{"formula": "Ra₂₁Hg₁₄Sb₄", "sg": "Fmmm, No. 69", "xc": "r²SCAN+rVV10", "net magnetic moment [μB per atom]": 0.00}
{"formula": "lutetium oxyhydroxide (LuO(OH))", "sg": "I4/m, No. 87", "case": "face: (1 2 1)", "xc": "r²SCAN", "surface energy of the lowest termination of (121) [J/m²]": 0.76}
{"formula": "CuNbO₃", "sg": "C2/c, No. 15", "xc": "r²SCAN", "shear modulus [GPa]": 24, "Young's modulus [GPa]": 65}
{"formula": "PdSnTe", "sg": "Pbca", "xc": "r²SCAN", "bulk modulus [GPa]": 83}
{"formula": "ZrCoSi(101) slab", "sg": "Pnma, No. 62", "xc": "RPBE", "remark": "on (101), next to Si and Zr", "barrier to splitting gaseous N2 in RPBE [eV]": 0.41, "barrier to splitting adsorbed N2 in RPBE [eV]": 1.09, "transition-state energy for splitting N2 in RPBE [eV]": 0.41}
{"formula": "cadmium tin phosphide chalcopyrite", "xc": "an optimally tuned hybrid (PBE-based, with a spin-orbit correction)", "calculated excess of the least direct gap over the band gap, by the optimally tuned hybrid [eV]": 0.00}
{"formula": "NaCaAu₂As₂", "sg": "P3̄m1, No. 164", "case": "neutral Ca-site vacancy (V_{Ca})", "xc": "r²SCAN", "change of the net moment by a vacancy [μB]": 0.00}
{"formula": "Cs6NaPb5Br18", "sg": "P-1", "case": "(-212) surface", "xc": "r²SCAN+rVV10", "surface energy [J/m²]": 0.26}
{"formula": "BaRhPdInPb", "sg": "P4/nmm", "case": "(001) surface", "xc": "r²SCAN", "surface energy [J/m²]": 0.82}
{"formula": "Bi₂Si₂O₇(001) slab", "sg": "C2/m, No. 12", "xc": "PBEsol", "surface energy [J/m²]": 0.56}
{"formula": "Cs₂KGdH₆(210) slab", "sg": "Fm3̄m, No. 225", "xc": "r²SCAN", "surface energy [J/m²]": 0.29}
{"formula": "TiPt₅Al", "sg": "P4/mmm, No. 123", "xc": "r²SCAN", "shear modulus [GPa]": 102, "Young's modulus [GPa]": 265}
{"formula": "KCu₂Au₃", "sg": "P6/mmm, No. 191", "xc": "r²SCAN+rVV10", "volume [Å³ per atom]": 18.7}
{"formula": "Sc₅Zr₂Ta₃Os₁₀", "sg": "C2/m, No. 12", "xc": "r²SCAN", "volume [Å³ per atom]": 16.4}
{"formula": "cuprous selenide (Cu₂Se)", "sg": "P4₃2₁2, No. 96", "xc": "r²SCAN", "net magnetic moment [μB per atom]": 0.00}
{"formula": "OsInGa2", "sg": "Pmn21", "xc": "r²SCAN+rVV10", "calculated least direct gap [eV]": 1.03}
{"formula": "CoTi2Ta3O12", "sg": "Cmm2", "xc": "r²SCAN", "largest atomic moment [μB]": 2.50, "lead of parallel spins over the best other order [meV per magnetic atom]": -2.5}
{"formula": "NaCa₃Sn₈P₈", "sg": "R3̄m, No. 166", "xc": "r²SCAN", "formation energy [eV per atom]": -0.53}
{"formula": "Ca₂MgCrO₆", "sg": "P2₁/c, No. 14", "xc": "r²SCAN+U", "net magnetic moment [μB per atom]": 0.00}
{"formula": "K2Sn2O3", "sg": "I213", "case": "start: r²SCAN", "xc": "GW (G0W0@r²SCAN)", "calculated band gap [eV]": 2.48}
{"formula": "K2ZnSnO3", "sg": "P213", "xc": "r²SCAN", "net magnetic moment [μB per atom]": 0.00}
{"formula": "Dy15Mg2I16Cl31", "sg": "P1", "xc": "HSE06", "remark": "4f levels left out", "calculated band gap [eV]": 2.64}
{"formula": "Sr8O", "sg": "Fm-3m", "xc": "r²SCAN", "net magnetic moment [μB per atom]": 0.00}
{"formula": "ordered KSb₀.₅As₀.₅", "sg": "P2₁/c, No. 14", "xc": "r²SCAN+rVV10", "net magnetic moment [μB per atom]": 0.00}
{"formula": "Heusler Ru₂TiSi", "experimental value": "band gap = 0.24 eV (polycrystal)", "xc": "HSE06", "calculated least direct gap [eV]": 1.25, "calculated band gap with spin-orbit coupling [eV]": 0.70}
{"formula": "Na₂SrV₄O₁₂", "sg": "P4/nbm, No. 125", "xc": "HSE06", "net magnetic moment [μB per atom]": 0.00}
{"formula": "V2O5", "sg": "Imm2", "xc": "r²SCAN+U", "net magnetic moment [μB per atom]": 0.00}
{"formula": "SrY₂Ga₂O₅S₂", "sg": "I4/mmm, No. 139", "xc": "r²SCAN+rVV10", "volume [Å³ per atom]": 13.7}
{"formula": "ordered Ga₀.₅Al₀.₅As", "sg": "Pca2₁, No. 29", "xc": "r²SCAN+rVV10", "formation energy [eV per atom]": -0.52}
{"formula": "Ca₃MgSe₄", "sg": "Pm3̄m, No. 221", "xc": "r²SCAN+rVV10", "net magnetic moment [μB per atom]": 0.00}
{"formula": "NbIr(112) slab", "sg": "P4/mmm, No. 123", "xc": "r²SCAN", "work function [eV]": 3.86}
{"formula": "LaAgGaTaO₆", "sg": "P2₁, No. 4", "case": "Zn-on-Ga substitution (Zn_{Ga})", "xc": "the study of a defect (r²SCAN, against HSE06's band edges, with one trapped carrier's self-interaction removed)", "defect's formation energy in mid-gap, under the growth that favours it [eV]": 0.26}